When YScAl4N6 (space group Cm) is calculated with rSCAN (remark: doubtful: it includes the strain energy of another functional's geometry), the formation energy is -1.67 eV per atom. When In4PN3 (space group P-43m) is calculated with PET-MAD-S 1.6 (machine-learned potential), the transverse speed of sound in a polycrystal is 2.633 km/s and the elastic Debye temperature is 336.8 K. We ran DFT-PBE on the (11-20) facet of Si2CGe (space group P3m1) (t_film = 7.0 Å) and found that its mean distance to the nearest neighbour is 2.052 Å, its distance between the film's outermost nuclei is 7.051 Å and its shortest distance between two atoms is 1.779 Å. We ran DFT-PBE on the (001) surface of rock-salt TiN (space group Fm-3m) (10.6 Å film) and found that its surface energy is 1.24 J/m². When fluorite-type cobalt disilicide (space group Fm-3m) is calculated with DFT-PBE, the density of states within about 0.4 eV of the Fermi level is 0.363 states/eV per atom. We ran DFT (LDA) on ordered Ga0.5Al0.5As0.5P0.5 (space group P3m1) and found that its volume is 21.0 Å³ per atom. We ran SevenNet-0 (machine-learned potential) on a Ga substitutional on Si in β-cristobalite silicon(IV) oxide (space group I-42d) ((001)-oriented, in-plane biaxial strain of +1%, 1 of 8 sites doped) and found that its substitution energy is 5.22 eV. We ran DFT (LDA) on the neutral C vacancy in SnGe4C (space group P3m1) (calculated in a cell of 24 atoms) and found that its density of states within about 0.4 eV of the Fermi level is 0.264 states/eV per atom. When the (010) facet of indium monoiodide (space group Cmcm) (t_film = 6.2 Å) is calculated with DFT-r2SCAN, the ionization potential is 5.05 eV. We ran DFT-PBE on the (100) facet of Sr4Bi2O (space group I4/mmm) (t_film = 7.6 Å) and found that its work function is 3.14 eV. When the (001) facet of Mn2Fe3 (space group Fmmm) (t_film = 9.9 Å) is calculated with DFT-r2SCAN, the density of states within about 0.2 eV of the Fermi level is 1.013 states/eV per atom, the spin polarisation near the Fermi level is 24.31 % and the largest spin moment on one atom is 2.725 μB. We ran DFT-PBEsol on elemental iron (space group Fm-3m) (remark: doubtful) and found that its lattice constant a is 3.421 Å, its density is 9.263 g/cm³, its mean distance to the nearest neighbour is 2.419 Å and its shortest distance between two atoms is 2.419 Å. As measured, Fe (Fm-3m) has a = 3.59 Å (γ, fcc). As measured, Fe (Im-3m) has a density of 7870 kg/m³ (at STP). When the (11-20) facet of InGa2SbAs2 (space group P3m1) (t_film = 6.4 Å) is calculated with AM05, the calculated band gap is 0.45 eV. We ran PBE+D3(BJ) on the neutral As vacancy in cristobalite-type boron arsenate (30-atom supercell, elemental reference states) (remark: doubtful: it includes the strain energy of another functional's geometry) and found that its formation energy is 8.15 eV. When neutral interstitial H in Al2Ni (space group P-3m1) (supercell size: 27 atoms, chemical potential limit: Ni-rich) is calculated with RPBE (remark: doubtful: it includes the strain energy of another functional's geometry), the formation energy is 0.58 eV. When the (001) facet of MnP-type nickel monosilicide (t_film = 5.6 Å) is calculated with DFT-PBEsol (remark: doubtful: it includes the strain energy of another functional's geometry), the surface energy is 2.11 J/m². When the neutral Os vacancy in TiOsP (space group P31m) (calculated in a cell of 27 atoms) is calculated with DFT-r2SCAN, the mean outward shift of the defect site's first shell of neighbours is -0.025 Å and the largest shift of a host atom is 0.221 Å. We ran DFT (LDA) on the (100) facet of dibismuth triselenide (space group Pnma) (t_film = 5.8 Å) and found that its calculated smallest direct gap is 1.113 eV. In experiments on bulk Bi2Se3 (tetradymite, R-3m), the band gap is 0.27 eV (298 K). When ilmenite sodium metabismuthate is calculated with SevenNet-0 (machine-learned potential), the formation energy is -1.21 eV per atom. When In6As5Sb (space group Cm) is calculated with PET-OMAD-S (machine-learned potential) (remark: without LO-TO splitting), the highest zone-center phonon frequency is 221 cm⁻¹. We ran DFT-PBE on hafnium(IV) silicate (space group F-43m) and found that its volume is 23.8 Å³ per atom. Experimentally, HfSiO4 (I41/amd) has a volume of 10.73 Å³/atom (diffraction). When the neutral Ga vacancy (site 1 of 3) in ordered In0.625Ga0.375Se0.625S0.375 (space group P1) (calculated in a cell of 32 atoms) is calculated with PBE+D4 (remark: doubtful), the net spin moment of the cell is 0.431 μB and the largest spin moment on one atom is 0.050 μB. We ran DFT-r2SCAN on Pb2Si3Ge5 (space group I-4m2) and found that its formation energy is 0.18 eV per atom. When a sheet of Bi2Sb2Te5Se (space group Cm) (2 layers) is calculated with PBE+D3(BJ) (remark: doubtful), the ionization potential is 5.10 eV. We ran DFT-PBE on the (100) facet of rutile vanadium(IV) oxide (t_film = 4.5 Å) and found that its work function is 5.18 eV. Experimentally, VO2 (P21/c) has a work function of 4.81 eV. When Ba2Se3S (space group P1) is calculated with PET-MAD-S 1.6 (machine-learned potential), the formation energy is -1.65 eV per atom. We ran HSEsol on a two-dimensional (2D) nanosheet of 1T-stannic selenide (space group P-3m1) (1L nanosheet) and found that its calculated smallest direct gap is 1.751 eV. As measured, bulk SnSe2 (CdI2 type, P-3m1) has a smallest direct gap of 1.97 eV (single crystal, 77 K, allowed direct transitions, optical absorption edge). When a (100) film of ReCoB (about 8 Å thick, with Pd for the outermost Co) is calculated with DFT-PBE, the density of states within about 0.2 eV of the Fermi level is 0.663 states/eV per atom. When a two-dimensional (2D) nanosheet of thorium tritelluride (space group P21/m) (1L nanosheet) is calculated with r²SCAN+D3(BJ), the mean distance to the nearest neighbour is 2.976 Å, the height between the outermost atoms is 7.025 Å, the lattice constant a is 4.413 Å and the lattice constant b is 6.263 Å. We ran PET-MAD-S 1.6 (machine-learned potential) on PdPt3Ge2Si2 (space group Pm) and found that its bulk modulus is 149 GPa. We ran HSE06@PBE on the (110) facet of Na2PtH6 (space group Fm-3m) (t_film = 5.1 Å) and found that its ionization potential is 6.84 eV. We ran DFT-PBE on a neutral Cr-on-Si antisite in a sheet of CrSiTe3 (30-atom cell) (remark: doubtful) and found that its largest spin moment on one atom is 3.052 μB.